Computed values

| Formula | Symmetry | Case | Theory | Result | experimental value |
|---|---|---|---|---|---|
| Rb$_{2}$Ag$_{2}$SeTe | P$\bar{6}$m2, hexagonal | -2% biaxial strain in the (10-10) plane | PET-MAD-S 1.6 (machine-learned potential) | lowest zone-center optical phonon frequency (negative if imaginary) 41.13 cm⁻¹ | - |
| ZnGa2GeN4 | I-42m | +4.5% biaxial strain in the (001) plane | r2SCAN | ε$_{⊥}$ (normal to the (001) plane) -5.307 % | - |
| InGaO3 | Cmc21 | +0.75% uniaxial strain along [100] | HSE06+D3(BJ) | mean atomic volume 12 Å³/atom | unstrained InGaO3 (P63/mmc): volume = 11.42 Å³/atom (diffraction) |
| CsKLuInCl6 | R3 | on the lattice of CsKScInCl6 | TASK | calculated lowest direct band-gap energy E$_{dir}$ 4.867 eV | - |